Simulation summary

| compound | symmetry | functional | shear modulus [GPa] | Young's modulus [GPa] | expt. |
|---|---|---|---|---|---|
| Bi₂₄V₂O₄₁ | P222, No. 16 | r2SCAN meta-GGA | 28 | 73 | - |
| Y₄In₂O | I4/mmm, No. 139 | r2SCAN+rVV10 | 45 | 112 | - |
| Ti₅Si₃ | I4/mcm, No. 140 | r2SCAN meta-GGA | 82 | 209 | Ti5Si3 (Mn5Si3 type, P63/mcm): Young's modulus 225 GPa; Ti5Si3 (P63/mcm): shear modulus 96 GPa (single crystal, Hill average of elastic constants measured by resonance) |
| Hg₁₂Cd₁₁AuO₂₄ | C2/m, No. 12 | r2SCAN meta-GGA | 17 | 46 | - |
| MoAl12 | Im-3 | r2SCAN+rVV10 | 65 | 160 | - |
| La₃NS₃ | Pnma, No. 62 | r2SCAN+D4 | 31 | 78 | - |
| MgSi | P21/m | r2SCAN meta-GGA | 36 | 92 | - |
| Ru2Ir | Cmcm | r2SCAN+rVV10 | 203 | 513 | - |
| Zn₂Mo₃O₈ | P6₃mc, No. 186 | r2SCAN meta-GGA | 75 | 198 | - |
| Ta₄CN₃ | Pm3̄m, No. 221 | r2SCAN meta-GGA | 158 | 412 | - |
| WGeAs | C2/m, No. 12 | r2SCAN meta-GGA | 113 | 275 | - |
| Hf₂SnSb₃ | P4̄m2, No. 115 | r2SCAN+rVV10 | 48 | 123 | - |